First-principles data

We ran r2SCAN+SOC on ordered RuCuZn1.5Cd0.5 in Fmmm and found that its atomic volume is 13.7 Å^3/atom.
We ran DFT (PBEsol) on YZn2 in Imma and found that its atomic volume is 19.1 Å^3/atom.
Measurements on unstrained Al4C3 (R-3m) find a volume of 11.42 Å³/atom (diffraction). When rhombohedral aluminum carbide in R-3m (uniaxial [1-100] strain of -4.5%) is calculated with CHGNet 0.3.0 (machine-learned potential), the atomic volume is 11.4 Å^3/atom.
When Nb7Au in P4/mmm is calculated with AM05, the atomic volume is 17.6 Å^3/atom.
When Pb3SnSTe3 in R3m (uniaxial [0001] strain of -1%) is calculated with DFT (PBEsol), the atomic volume is 30.6 Å^3/atom.
Experiment gives TiPd3 (Pm-3m) a volume of 13.94 Å³/atom (diffraction). When L12 TiPd3 is calculated with PET-OMat-S (machine-learned potential), the atomic volume is 15.1 Å^3/atom.
We ran PET-OMAD-S (machine-learned potential) on Mg3Y2Hf in P4/mmm and found that its atomic volume is 24.3 Å^3/atom.
When CaYPd6Au4 in Immm is calculated with r2SCAN+SOC, the atomic volume is 18.7 Å^3/atom.